Simulation summary

crystal & symmetry & case & measured & theory & remark & result \\
\hline
Hf2MgRh & P4mm & at 6 GPa & - & revTPSS & - & near-Fermi-level density of states (DOS, window half-width ≈ 0.2 eV) 0.416 states/eV per atom; average band velocity magnitude at EF 4.350 10⁵ m/s \\
ordered Na0.5Li2.5H2At & C222 & - & - & DFT (r2SCAN) & without LO-TO splitting & ω_max(Γ) 878 cm⁻¹ \\
Cl4I2Tl2Zr & C2/m & - & - & rSCAN & - & computed Eg 2.72 eV \\
Cd3STe2 & C2 & - & - & MACE-MPA-0 (machine-learned potential) & - & cell volume per atom 29.0 A^3/atom \\
stannite-type Cu2S4SnZn & - & +2.25% uniaxial strain along [100] & unstrained Cu2S4SnZn (I-4): volume = 20.02 Å³/atom (293 K, diffraction) & r2SCAN+D3(BJ)-ATM & - & cell volume per atom 19.7 A^3/atom \\
Al3La2Si & Pmm2 & - & - & DFT (r2SCAN) & - & e-ph coupling constant 0.337; electron mean free path λ (300 K) 6.692 nm \\
Mn2Si2Y & I4/mmm & - & ordered moment = 2.4 μB (for Mn) & DFT (LDA) & - & near-Fermi-level density of states (DOS, window half-width ≈ 0.2 eV) 0.542 states/eV per atom; spin polarisation near the Fermi level 3.69 %; highest spin moment of any atom 1.635 μB \\
2H-CuAlO2 & P63/mmc & +1.6% biaxial strain in the (10-10) plane, other dimensions held & - & hybrid DFT (HSE06) & - & mean nearest-neighbour distance 1.898 Å; shortest bond length from O to its first coordination sphere 1.893 Å; maximum first-shell O–neighbour separation r_max 1.932 Å \\
PdPtZr2 & Amm2 & - & - & MACE-MPA-0 (machine-learned potential) & - & cell volume per atom 19.3 A^3/atom \\
ClLuO4Sb2 & P4/mmm & +1.6% biaxial strain in the (100) plane & - & DFT (r2SCAN) & doubtful: two programs disagree under PBEsol & computed Eg 1.31 eV \\
SnGeO4 & I-4m2 & -2.4% biaxial strain in the (001) plane, other dimensions held & - & hybrid DFT (HSE06) & - & computed Eg 3.61 eV \\
BaCa2Mg6Sb6 & P-31m & - & - & DFT (r2SCAN) & - & κl,avg (300 K) 3.683 W m⁻¹ K⁻¹; lattice thermal conductivity κ⊥ (normal to c) at room temperature 3.854 W m⁻¹ K⁻¹; κph ∥ c at room temperature 3.340 W m⁻¹ K⁻¹; κl,avg (300 K, no isotope scattering) 3.718 W m⁻¹ K⁻¹ \\
cubic BaF2 & Fm-3m & - & volume = 19.86 Å³/atom (diffraction) & PET-OMat-S (machine-learned potential) & - & cell volume per atom 20.7 A^3/atom \\
AgCd2AlTe4 & I-42m & +1.5% biaxial strain in the (001) plane & - & DD-RSH-CAM & - & computed Eg 1.91 eV \\
ZnAl2GeN4 & I-42m & - & - & DFT (r2SCAN) & - & κl,avg (300 K) 77.51 W m⁻¹ K⁻¹; lattice thermal conductivity κ⊥ (normal to c) at room temperature 81.10 W m⁻¹ K⁻¹; κl,avg (300 K, no isotope scattering) 85.41 W m⁻¹ K⁻¹ \\
AlCdN3Si & P2_1 & - & - & DFT-PBEsol & - & speed of sound (shear waves, polycrystal) 4.433 km/s; elastic Debye temperature θD 654.8 K \\
La3MgN & P4/mmm & on the lattice of La3ZnN & - & DFT-PBEsol & - & near-Fermi-level density of states (DOS, window half-width ≈ 0.2 eV) 0.752 states/eV per atom; ħω_p (directional average) 4.353 eV; intraband plasma energy for polarisation parallel to the basal plane 4.686 eV; intraband plasma frequency ωp (E ∥ c) 3.595 eV; product of resistivity and electron mean free path, averaged over directions 13.10 10⁻¹⁶ Ω m²; ρλ perpendicular to the c-axis 11.04 10⁻¹⁶ Ω m² \\
tau-AlMn & P4/mmm & -0.5% uniaxial strain along [100] & - & DFT-PBEsol & - & computed Eg 0.00 eV \\
MnCo2Ge & Fm-3m & at 5 GPa & - & HISS & doubtful & lowest zone-centre optic mode frequency (negative when imaginary) 186.5 cm⁻¹ \\
CaGeTe2 & R-3m & - & - & PET-MAD-S 1.6 (machine-learned potential) & - & cell volume per atom 30.0 A^3/atom \\
Ag2ZnGeSe4 & I-4 & - & - & PBEsol+D3(BJ) & - & cell volume per atom 23.4 A^3/atom \\
BrCd2ClCs2F4 & I4mm & - & - & SevenNet-0 (machine-learned potential) & - & lowest zone-centre optic mode frequency (negative when imaginary) 50.18 cm⁻¹ \\
MgTaAu2 & Pmmm & on the lattice of MgTaIr2 & - & vdW-DF-C09 & - & near-Fermi-level density of states (DOS, window half-width ≈ 0.2 eV) 0.621 states/eV per atom; average band velocity magnitude at EF 4.910 10⁵ m/s \\
CsLaO8Te2 & P-3m1 & - & - & DFT-PBEsol & - & shear modulus (VRH average) 9.93 GPa; Hill-averaged Young's modulus 24.80 GPa; elastic constant C11 42.80 GPa; elastic constant C12 22.67 GPa; elastic constant C13 6.49 GPa \\
Cd5Sr & P6/mmm & - & - & DFT-PBEsol & - & bulk modulus 42 GPa \\
Hf8In & I4/mmm & - & - & DFT (r2SCAN) & - & E_form -0.06 eV/atom \\
AuBa2Cu & P6_3/mmc & - & - & DFT-PBEsol & - & cell volume per atom 36.0 A^3/atom \\
wurtzite CdS & - & +2% uniaxial strain along [11-20], other dimensions held & unstrained CdS (hexagonal, P63mc): band gap = 2.42 eV & RS-DDH & - & computed Eg 2.20 eV \\
Gd3MgO & Pm-3m & - & - & hybrid DFT (HSE06) & not the ground state & bulk modulus 65 GPa \\
Ta2AsP & Imm2 & - & - & BLYP & - & near-Fermi-level density of states (DOS, window half-width ≈ 0.2 eV) 0.156 states/eV per atom; average band velocity magnitude at EF 3.208 10⁵ m/s \\
O2Si & P2_1/c & -2.4% biaxial strain in the (001) plane & unstrained O2Si (P42/mnm): highest zone-centre phonon = 966.2 cm⁻¹ (Raman) & DFT (r2SCAN) & without LO-TO splitting & ω_max(Γ) 1212 cm⁻¹ \\
InLiSe4Zn2 & I-42m & - & - & MACE-MPA-0 (machine-learned potential) & - & lowest zone-centre optic mode frequency (negative when imaginary) 63.83 cm⁻¹ \\